Calculated properties

## hexagonal YTeH (space group P-6m2), -3.6% uniaxial strain along [0001], other dimensions held
DD-RSH-CAM results
calculated minimum direct band gap: 2.053 eV

## orthorhombic YTaO4 (space group Cmc2_1), on the lattice of LaTaO4
HSE06 results
calculated minimum direct band gap: 5.298 eV
observed: unstrained YTaO4 (C2/c): band gap = 5.0 eV (transmittance)

## tetragonal Cd3SnSe4 (space group I-42m), +2% uniaxial strain along [100], other dimensions held
HSEsol results
calculated minimum direct band gap: 2.071 eV
strain energy Es: 2.202 meV atom⁻¹
stress along the uniaxial loading direction (positive for tension): 1.158 GPa

## rhombohedral Li3PS3 (space group R3m)
HSE06 results
calculated minimum direct band gap: 3.774 eV

## SrMgSe2 (space group R3m)
HSE12s results
calculated minimum direct band gap: 3.077 eV

## rhombohedral PbZn3Te4 (space group R3m)
HSE06 results
calculated minimum direct band gap: 1.857 eV

## AgCaCoH6 (space group F-43m)
GW (G0W0 from HSE06) results
calculated minimum direct band gap: 4.057 eV

## tetragonal K2BaMgP2 (space group P-4m2)
HSE06 results
calculated minimum direct band gap: 1.450 eV

## trigonal TlMgRhI6 (space group P312)
revPBE0 results
calculated minimum direct band gap: 3.043 eV
arithmetic mean of the Voigt and Reuss shear moduli: 5.99 GPa
aggregate Young's modulus Y (VRH): 15.45 GPa
elastic constant C11: 30.25 GPa
elastic constant C12: 12.15 GPa
elastic constant C13: 6.67 GPa

## tetragonal Al2SnSe (space group I-42d), +3% biaxial strain in the (110) plane
evGW0@r²SCAN results
calculated minimum direct band gap: 1.456 eV

## tetragonal K2MgTiTe4 (space group I-42m)
WC results
calculated minimum direct band gap: 1.061 eV

## trigonal Sr2CaO3 (space group P-3m1), -0.5% biaxial strain in the (0001) plane
HSE06 results
calculated minimum direct band gap: 5.041 eV